Simulation summary

formula & space group & case & theory & computed direct gap E$_g$,dir [eV] & experiment \\
\hline
Mo$_2$Se$_3$Te & Imm2 & - & DFT-LDA & 0.909 & Mo2Se3Te (alloy, P63/mmc): optical gap = 1.42 eV (1 layer, photoluminescence peak) \\
hexagonal La$_2$O$_3$ & P$\bar{3}$m1 & - & GW (G0W0@PBE) & 5.786 & La2O3 (C-form, Ia-3): optical gap = 5.6 eV (film, onset of strong absorption, UV absorption edge) \\
Mg$_5$Cd$_2$O$_7$ & C2/m & (001) in-plane biaxial strain of -3% & HSE06 hybrid DFT & 4.312 & - \\
Mg$_2$CdZnS$_4$ & Cm & - & DFT (PBEsol) & 2.080 & - \\
CaTiO$_3$ & Amm2 & - & GW (G0W0@PBE) & 4.613 & CaTiO3 (orthorhombic perovskite, Pnma): smallest direct gap = 3.5 eV (Gamma-Gamma, approximate) \\
Mg2CdZnO4 & P3m1 & +2% biaxial strain in the (11-20) plane, other dimensions held & WC & 0.819 & - \\
ordered Ba0.5Sr0.5HfO3 & P4/mmm & (001) biaxial strain, ε = +1.5% & rSCAN & 4.406 & - \\
ZrTiO$_4$ & Cmmm & - & B3LYP & 4.070 & ZrTiO4 (alloy, Pbcn): band gap = 3.65 eV (diffuse reflectance at room temperature) \\
HfSn3O8 & Immm & - & HSE06 hybrid DFT & 3.154 & - \\
Ba$_3$SrNb$_2$O$_9$ & P6$_3$/mmc & -0.75% axial strain in the [1$\bar{1}$00] direction & DFT (PBEsol) & 3.450 & - \\
SiO2 & Pna21 & +1.5% biaxial strain in the (001) plane & HSE06@PBE & 7.395 & unstrained SiO2 (P42/mnm): optical gap = 8.75 eV (single crystal, 290 K, optical absorption threshold) \\
Sc2PbHfO6 & R-3 & at 3 GPa & r2SCAN+SOC & 3.241 & - \\